DFT results

PET-OMAD-S (machine-learned potential) run on Pb3SiS8 [#166] finished: second-order elastic constant C44 = 16.95 GPa, ν (Hill average) = 0.284, speed of sound (longitudinal, polycrystalline) = 3.215 km/s, aggregate shear-wave velocity VS = 1.767 km/s, θD from elastic constants = 205.4 K
PET-OMat-S (machine-learned potential) run on In2PAs [#160] finished: second-order elastic constant C44 = 25.22 GPa, ν (Hill average) = 0.271, empirically estimated Vickers hardness = 4.300 GPa, speed of sound (longitudinal, polycrystalline) = 4.272 km/s, aggregate shear-wave velocity VS = 2.394 km/s, θD from elastic constants = 261.1 K
PET-OMat-S (machine-learned potential) run on CaSn2Pb [P4/mmm] finished: second-order elastic constant C44 = 19.82 GPa, ν (Hill average) = 0.303, speed of sound (longitudinal, polycrystalline) = 3.077 km/s, aggregate shear-wave velocity VS = 1.635 km/s, θD from elastic constants = 178.6 K
GGA-PBEsol run on Rh2As [#225] finished: second-order elastic constant C44 = 54.79 GPa, ν (Hill average) = 0.340, speed of sound (longitudinal, polycrystalline) = 5.576 km/s, aggregate shear-wave velocity VS = 2.746 km/s, θD from elastic constants = 369.4 K
GGA-PBE run on delta-vanadium(III) nitride finished: second-order elastic constant C44 = 126.7 GPa, ν (Hill average) = 0.284, speed of sound (longitudinal, polycrystalline) = 9.324 km/s, aggregate shear-wave velocity VS = 5.122 km/s, θD from elastic constants = 823.9 K [measured: Debye temperature = 420 K (B1, calorimetric, computed per mole of metal atoms only, low-temperature specific heat); VN (Fm-3m): Poisson's ratio = 0.256 (film, VRH average of measured elastic constants); VN (cubic, Fm-3m): C44 = 138 GPa (epitaxial single-crystal film on MgO(001), 1.2 um thick, SAW velocity directional variation)]
MACE-MPA-0 (machine-learned potential) run on MnSnNBi [#156] (remark: not the ground state; doubtful: it relaxed to a cell whose proportions differ from the given one's by over 8%) finished: second-order elastic constant C44 = 0.40 GPa, ν (Hill average) = 0.418
SevenNet-l3i5 (machine-learned potential) run on MgCdZn2O4 [P3m1] finished: second-order elastic constant C44 = 30.00 GPa, ν (Hill average) = 0.363, speed of sound (longitudinal, polycrystalline) = 5.594 km/s, aggregate shear-wave velocity VS = 2.595 km/s, θD from elastic constants = 365.8 K
r2SCAN+rVV10 run on ReSSe [#160] (remark: doubtful: it relaxed to a cell whose proportions differ from the given one's by over 8%) finished: second-order elastic constant C44 = 17.77 GPa
PET-OMat-S (machine-learned potential) run on MnPdNi6 [#123] finished: second-order elastic constant C44 = 113.6 GPa, ν (Hill average) = 0.300, speed of sound (longitudinal, polycrystalline) = 5.598 km/s, aggregate shear-wave velocity VS = 2.992 km/s, θD from elastic constants = 439.2 K
Stillinger-Weber (force field) run on Zn2HgSeTe2 [#156] finished: second-order elastic constant C44 = 19.32 GPa, ν (Hill average) = 0.340, speed of sound (longitudinal, polycrystalline) = 3.485 km/s, aggregate shear-wave velocity VS = 1.715 km/s, θD from elastic constants = 188.9 K
PET-OMat-S (machine-learned potential) run on WC-type niobium(III) nitride [#187] finished: second-order elastic constant C44 = 197.3 GPa, ν (Hill average) = 0.227, speed of sound (longitudinal, polycrystalline) = 8.637 km/s, aggregate shear-wave velocity VS = 5.131 km/s, θD from elastic constants = 758.0 K [measured: NbN (hexagonal epsilon-NbN, P63/mmc): Poisson's ratio = 0.272 (ceramic, 300 K, ultrasonic interferometry), longitudinal speed of sound = 8.77 km/s (ceramic, 300 K, ultrasonic interferometry), transverse speed of sound = 4.91 km/s (ceramic, 300 K, ultrasonic interferometry); NbN (phase not stated): Debye temperature = 309 K]
MACE-MPA-0 (machine-learned potential) run on MgAl [#166] finished: second-order elastic constant C44 = 27.84 GPa, ν (Hill average) = 0.307, speed of sound (longitudinal, polycrystalline) = 6.300 km/s, aggregate shear-wave velocity VS = 3.321 km/s, θD from elastic constants = 410.4 K
PET-OMAD-S (machine-learned potential) run on TiMoN2 [#166] finished: second-order elastic constant C44 = 182.6 GPa, ν (Hill average) = 0.324, speed of sound (longitudinal, polycrystalline) = 7.790 km/s, aggregate shear-wave velocity VS = 3.971 km/s, θD from elastic constants = 624.3 K
MACE-MPA-0 (machine-learned potential) run on BaGeSi3O9 [P-6c2] finished: second-order elastic constant C44 = 60.44 GPa, ν (Hill average) = 0.275, speed of sound (longitudinal, polycrystalline) = 7.252 km/s, aggregate shear-wave velocity VS = 4.037 km/s, θD from elastic constants = 564.1 K
SevenNet-l3i5 (machine-learned potential) run on MgScGaO4 [R3m] finished: second-order elastic constant C44 = 70.45 GPa, ν (Hill average) = 0.318, speed of sound (longitudinal, polycrystalline) = 7.527 km/s, aggregate shear-wave velocity VS = 3.892 km/s, θD from elastic constants = 573.0 K
GGA-PBEsol run on MgZnSe2 [#123] finished: second-order elastic constant C44 = 39.12 GPa, ν (Hill average) = 0.242, speed of sound (longitudinal, polycrystalline) = 5.024 km/s, aggregate shear-wave velocity VS = 2.929 km/s, θD from elastic constants = 357.3 K
GGA-PBEsol run on wurtzite InSb [P63mc] (remark: doubtful) finished: second-order elastic constant C44 = 16.38 GPa, ν (Hill average) = 0.304, empirically estimated Vickers hardness = 2.917 GPa, speed of sound (longitudinal, polycrystalline) = 3.476 km/s, aggregate shear-wave velocity VS = 1.845 km/s, θD from elastic constants = 188.4 K [measured: InSb (F-43m): Poisson's ratio = 0.298 (isotropic average of measured elastic constants), Knoop hardness = 2.16 GPa, longitudinal speed of sound = 3.4 km/s, transverse speed of sound = 1.91 km/s (293 K), Debye temperature = 203 K]
PET-MAD-S 1.6 (machine-learned potential) run on Ag2CaNI [#123] finished: second-order elastic constant C44 = 28.39 GPa
GGA-PBEsol run on Ir (iridium) finished: second-order elastic constant C44 = 283.7 GPa, ν (Hill average) = 0.241, speed of sound (longitudinal, polycrystalline) = 5.617 km/s, aggregate shear-wave velocity VS = 3.281 km/s, θD from elastic constants = 448.6 K [measured: C44 = 270 GPa (0 K), Poisson's ratio = 0.262 (A1 (fcc)), longitudinal speed of sound = 5380 m/s, or 5.38 km/s (fcc, 293 K), transverse speed of sound = 3050 m/s, or 3.05 km/s (fcc), Debye temperature = 425 K (A1)]
PET-OMAD-S (machine-learned potential) run on Zn4GeSi3N8 [#81] finished: second-order elastic constant C44 = 152.6 GPa, ν (Hill average) = 0.265, speed of sound (longitudinal, polycrystalline) = 8.052 km/s, aggregate shear-wave velocity VS = 4.551 km/s, θD from elastic constants = 688.3 K
PET-OMat-S (machine-learned potential) run on ScTaFe3Pt3 [#115] finished: second-order elastic constant C44 = 88.87 GPa
MACE-MPA-0 (machine-learned potential) run on YScInN3 [#156] finished: second-order elastic constant C44 = 81.92 GPa
PET-OMAD-S (machine-learned potential) run on chalcopyrite MgSnAs2 [I-42d] finished: second-order elastic constant C44 = 28.56 GPa, ν (Hill average) = 0.317, speed of sound (longitudinal, polycrystalline) = 4.154 km/s, aggregate shear-wave velocity VS = 2.152 km/s, θD from elastic constants = 237.4 K
PET-OMAD-S (machine-learned potential) run on Ga2BP3 [#156] finished: second-order elastic constant C44 = 53.05 GPa, ν (Hill average) = 0.254, empirically estimated Vickers hardness = 8.681 GPa, speed of sound (longitudinal, polycrystalline) = 6.647 km/s, aggregate shear-wave velocity VS = 3.819 km/s, θD from elastic constants = 490.4 K
MACE-MPA-0 (machine-learned potential) run on LaNaTi2O6 [#123] finished: second-order elastic constant C44 = 86.46 GPa
PET-OMAD-S (machine-learned potential) run on PtCoSe2 [#166] finished: second-order elastic constant C44 = 28.23 GPa, ν (Hill average) = 0.405
MACE-MPA-0 (machine-learned potential) run on LiLaP2O7 [#119] finished: second-order elastic constant C44 = 53.60 GPa, ν (Hill average) = 0.252, speed of sound (longitudinal, polycrystalline) = 7.212 km/s, aggregate shear-wave velocity VS = 4.151 km/s, θD from elastic constants = 619.1 K
PET-OMAD-S (machine-learned potential) run on Sn4Ge9Si3 [#156] finished: second-order elastic constant C44 = 26.65 GPa, ν (Hill average) = 0.276, empirically estimated Vickers hardness = 4.626 GPa, speed of sound (longitudinal, polycrystalline) = 4.434 km/s, aggregate shear-wave velocity VS = 2.468 km/s, θD from elastic constants = 279.7 K
PET-OMAD-S (machine-learned potential) run on SnCSi6 [#160] finished: second-order elastic constant C44 = 44.96 GPa
WC run on fcc titanium finished: second-order elastic constant C44 = 59.80 GPa
PET-OMat-S (machine-learned potential) run on Ag2ClI [#166] finished: second-order elastic constant C44 = 6.95 GPa, ν (Hill average) = 0.405, speed of sound (longitudinal, polycrystalline) = 2.819 km/s, aggregate shear-wave velocity VS = 1.127 km/s, θD from elastic constants = 129.0 K
SevenNet-l3i5 (machine-learned potential) run on HfZrTiN3 [I4mm] finished: second-order elastic constant C44 = 99.67 GPa, ν (Hill average) = 0.289, speed of sound (longitudinal, polycrystalline) = 6.872 km/s, aggregate shear-wave velocity VS = 3.744 km/s, θD from elastic constants = 553.8 K